{"formula": "SrAuSi3", "sg": "I4mm", "case": "As on the Si site (5-fold site), 1 in 15", "xc": "PBEsol", "electronic DOS in a window of about ±0.4 eV centered on the Fermi energy [states/eV per atom]": 0.267}
{"formula": "ordered Sn0.5Ge0.5S", "case": "two-dimensional (2D) nanosheet", "xc": "HSE06@PBE", "electron affinity (EA) [eV]": 3.67}
{"formula": "LaY3P4", "sg": "I4/mmm", "xc": "MACE-MPA-0 (machine-learned potential)", "lowest q = 0 optical phonon frequency ν_opt (minus sign if imaginary) [cm^-1]": 97.98}
{"formula": "TaNbO5", "sg": "Pmn21", "case": "(100) surface, 5.8 Å film", "xc": "PBE", "electron affinity (EA) [eV]": 3.81}
{"formula": "Sr2MgB2O6", "sg": "C2/m", "xc": "PBEsol", "lattice parameter a [Å]": 9.013, "cell parameter along the b axis [Å]": 5.135, "c [Å]": 6.072, "crystal density [g/cm3]": 4.278, "mean nearest-neighbor separation [Å]": 1.660, "conventional unit cell angle β [deg]": 118.8, "measured": "a = 9.046, b = 5.158, c = 6.103 Å (single crystal, 113 K, single-crystal X-ray diffraction, on the paper's own axes)"}
{"formula": "ZrTiSi4", "sg": "Amm2", "case": "Mo substituting for Ti, 1 in 5", "xc": "PET-MAD-S 1.6 (machine-learned potential)", "substitution energy [eV]": 1.07}
{"formula": "AlInGa2O6", "sg": "R3", "case": "neutral O interstitial, 40-atom cell, from the pure elements", "xc": "PBEsol", "energy of formation [eV]": 2.28}
{"formula": "Sr2NCl", "sg": "R-3m", "case": "C substituting for N, 1 in 7", "xc": "TPSS", "net spin magnetic moment per cell [Bohr magnetons]": 1, "maximum local spin moment [Bohr magnetons]": 0.357}
{"formula": "ordered Sn0.5Si0.5C", "sg": "R3m", "xc": "PBE", "conduction-band effective mass [m_0]": 0.32}
{"formula": "ScTaO4", "sg": "I-4m2", "xc": "PBEsol", "ΔH_f [eV per atom]": -3.23}
{"formula": "ordered ZnSn0.5Si0.5O3", "sg": "R3", "xc": "PBE", "computed E_g [eV]": 2.40}
{"formula": "ordered SnS1.5Se0.5", "sg": "Imm2", "case": "N on the S site (site 3 of 3), 1 in 12", "xc": "PBE", "net spin magnetic moment per cell [Bohr magnetons]": 0.998, "maximum local spin moment [Bohr magnetons]": 0.533}
{"formula": "TiO2", "sg": "P42/nmc", "xc": "HSE06", "computed E_g [eV]": 3.97, "measured": "TiO2 (phase not stated): band gap 3.2 eV (bulk)"}
{"formula": "orthorhombic CaTiO3", "sg": "Pnma", "case": "(001) surface, 10.7 Å film", "xc": "r2SCAN", "electron affinity (EA) [eV]": 3.25}
{"formula": "NbWSi4", "sg": "Cmmm", "xc": "SevenNet-0 (machine-learned potential)", "remark": "without LO-TO splitting", "highest phonon wavenumber at q = 0 (without LO–TO splitting) [cm^-1]": 325}
{"formula": "alpha-GeSe", "sg": "Pnma", "case": "sheet, 4 layers", "xc": "rev-vdW-DF2", "mean nearest-neighbor separation [Å]": 2.569, "thickness between the outermost atoms [Å]": 19.17, "average layer spacing d_avg [Å]": 5.522}
{"formula": "rocksalt ScAs", "sg": "Fm-3m", "xc": "PBEsol", "cell volume per atom [Å³ per atom]": 19.8, "measured": "volume 20.39 Å³/atom (diffraction)"}
{"formula": "RuPtGeSi (001)", "sg": "P21", "case": "9.9 Å film", "xc": "PBE", "specific surface energy [J m⁻²]": 1.48}
{"formula": "BaPb3 (0001)", "sg": "R-3m", "case": "14.3 Å film", "xc": "PBEsol", "work function [eV]": 3.23}
{"formula": "IrO2", "sg": "P42/mnm", "case": "neutral O vacancy, 24-atom cell, Ir-rich", "xc": "PBE", "energy of formation [eV]": 2.11}
{"formula": "W2CrMoO12", "sg": "Amm2", "xc": "PET-MAD-S 1.6 (machine-learned potential)", "max. Γ phonon freq. (computed cell) [cm^-1]": 1062}
{"formula": "NaLi5Sb2", "sg": "P3m1", "xc": "PBEsol", "ΔH_f [eV per atom]": -0.59}
{"formula": "w-BN (10-10)", "case": "4.4 Å film", "xc": "vdW-DF2", "remark": "doubtful: it includes the strain energy of another functional's geometry", "specific surface energy [J m⁻²]": -0.54}
{"formula": "BiSbSe2Te", "sg": "P2/m", "case": "P on the Se site (next to 1 Bi and 2 Sb), 6.25% P", "xc": "PBE+D3", "computed largest energy gap near the Fermi level [eV]": 0.248, "computed energy separation between the highest filled and lowest empty states [eV]": 0.000, "measured": "undoped BiSbSe2Te (alloy, R-3m): band gap 0.26 eV (5 K, onset of infrared transmittance)"}